Simulation summary

We ran rVV10 on Zr3TaSe7Te (space group Cm) and found that its DOS within ~0.4 eV of E_F is 0.362 states/eV per atom.
When AuInTe2(100) (space group P2_1) (13.7 Å film) is calculated with DFT (PBEsol), the calculated direct gap E_g,dir is 0.659 eV.
We ran r2SCAN meta-GGA on a neutral In vacancy (site 3 of 4) in In8P7As (space group Pmmm) (32-atom cell) and found that its DOS within ~0.4 eV of E_F is 0.488 states/eV per atom.
When a neutral Pt-on-Zn antisite (site 2 of 2) in TaPt4Zn3 (space group P4/mmm) (32-atom cell) is calculated with r2SCAN meta-GGA, the average outward displacement of the defect's nearest neighbors is 0.035 Å and the maximum displacement of a host atom from its unrelaxed position is 0.079 Å.
When B-site Co (Co_B) in zinc blende BN (6.25% Co) is calculated with r2SCAN meta-GGA, the cell length a is 3.664 Å, the average of the 4 shortest interatomic distances from the doping site is 1.801 Å and the lattice volume change on a per-atom basis is 4.540 %.
When the (100) surface of Hg2Zn3S4Se (space group I-4m2) (7.9 Å film) is calculated with vdW-DF3-opt1 (remark: doubtful: it includes the strain energy of another functional's geometry), the surface energy σ is 0.46 J m⁻².
When MgLaCuP2 (space group P3m1) is calculated with r2SCAN meta-GGA, the directionally averaged hole effective mass (harmonic mean) is 0.418 m_e.
We ran r²SCAN+SOC on the (100) surface of BaSrSi (space group Pnma) (16.8 Å film) and found that its IP is 1.81 eV.
When In-site Ni (Ni_In) in a sheet of InSbGeTe4 (1 in 4) is calculated with DFT (PBEsol) (remark: doubtful), the electron work function is 4.40 eV.
When Ba2SrPd (space group Immm) is calculated with PET-MAD-S 1.6 (machine-learned potential), the wavenumber of the lowest-lying optical phonon at the Brillouin zone centre (negative if imaginary) is 51.01 1/cm.
When Nb6SnSe8 (space group P-3) is calculated with GFN1-xTB (tight binding) (remark: doubtful: the average over energy may be far from the value at the Fermi level itself, and can even change the other way), the DOS within ~0.4 eV of E_F is 0.904 states/eV per atom.
We ran HSE06 hybrid DFT on Mg-site Nb (Nb_Mg) in MgV2O4 (space group I4_1/amd) (1 in 4) (remark: not the ground state; doubtful: the cell's symmetry or starting geometry may have kept it from a lower structure) and found that its DOS within ~0.4 eV of E_F is 0.081 states/eV per atom.
When Ba2SnTe3 (space group C2/c) is calculated with PET-MAD-S 1.6 (machine-learned potential), the average volume per atom is 40.5 Å3/atom.
When TaCo2B4(001) (space group Immm) (18.5 Å film) is calculated with PET-OMat-S (machine-learned potential), the surface energy σ is 2.36 J m⁻².
We ran r2SCAN meta-GGA on WNi6Ga (space group P4/mmm) and found that its DOS within ~0.4 eV of E_F is 0.707 states/eV per atom.
We ran DFT (PBEsol) on W6Ni7(10-11) (space group R-3m) (12.1 Å film) and found that its DOS within ~0.2 eV of E_F is 1.171 states/eV per atom.
When a neutral Ba-site vacancy (V_Ba) in BaAu2GaSi (space group P4/nmm) (30-atom cell) is calculated with DFT-LDA, the DOS within ~0.4 eV of E_F is 0.511 states/eV per atom.
We ran DFT (PBEsol) on BaAgZn2 (space group R-3m) and found that its wavenumber of the lowest-lying optical phonon at the Brillouin zone centre (negative if imaginary) is 50.30 1/cm.
We ran r²SCAN+rVV10 on Cu-site Pt (Pt_Cu) in V4AuCuC2 (space group P-6m2) (1 in 4) and found that its DOS within ~0.4 eV of E_F is 0.603 states/eV per atom.
When Ba6SiGeO2 (space group I-42m) is calculated with HSE06 hybrid DFT (remark: doubtful: the cell and its end members may not have kept one structure), the energy relative to the composition-weighted average of Ba3GeO and Ba3SiO in their I4/mcm forms is 0.056 meV atom⁻¹.
We ran HSE12s on Cu2ZnGeS2Se2(010) (space group Pmn2_1) (13.2 Å film) and found that its calculated direct gap E_g,dir is 1.980 eV. In experiments on Cu2ZnGeS2Se2 (alloy, I-4), the band gap is 1.69 eV (film, external quantum efficiency edge).
We ran HSE06 hybrid DFT on a (010)-oriented slab of HfAuN (about 10 Å thick (on the ordered crystal's own axes)) and found that its calculated band gap E_g is 0.00 eV.
We ran r²SCAN+rVV10 on a neutral O vacancy (site 2 of 2) in ScVO3 (space group Pnma) (40-atom cell) and found that its total spin magnetic moment of the cell is 16 Bohr magnetons and its maximum spin magnetic moment on a single atom is 1.599 Bohr magnetons.
We ran r2SCAN meta-GGA on TiPd5Cu2(100) (space group I4/mmm) (7.9 Å film) and found that its surface energy σ is 1.80 J m⁻².
When CuIr3In8 (space group Pm-3m) is calculated with HSE06 hybrid DFT, the heat of formation is -0.22 eV/atom.
When NbCrMo (space group Imma) is calculated with PET-OMat-S (machine-learned potential), the arithmetic mean of the Voigt and Reuss shear moduli is 48.58 GPa, the E_VRH is 135.4 GPa, the highest zone-center phonon frequency of the computed cell is 355.3 1/cm, the energy relative to the composition-weighted average of NbCr2 and NbMo2 in their Fd-3m forms is 4.505 meV atom⁻¹, the ν_VRH is 0.394 and the polycrystalline longitudinal sound velocity is 5.708 km/s.
We ran rev-vdW-DF2 on ordered Ga0.5Al0.5N (space group Cm) and found that its calculated band gap E_g is 2.93 eV.
When the (110) surface of Cu3AsSe4 (space group Pmn21) (10.1 Å film) is calculated with r2SCAN meta-GGA, the surface energy σ is 0.32 J m⁻².
When Nb-site Re (Re_Nb) (5-fold site) in γ-Nb4N3 (1 in 20) is calculated with HSE06 hybrid DFT, the DOS within ~0.4 eV of E_F is 0.275 states/eV per atom.
When MgScAu2(110) (space group Fm-3m) (11.7 Å film) is calculated with r²SCAN+SOC, the electron work function is 3.91 eV.
We ran optB88-vdW on a neutral Hf-site vacancy (V_Hf) in Hf4NiSi (space group P4/mcc) (24-atom cell) and found that its DOS within ~0.4 eV of E_F is 0.964 states/eV per atom.
When a neutral In-site vacancy (V_In) in ordered In0.25Ga0.75Se (space group Pmm2) (32-atom cell) is calculated with rVV10, the average outward displacement of the defect's nearest neighbors is -0.425 Å and the maximum displacement of a host atom from its unrelaxed position is 1.197 Å.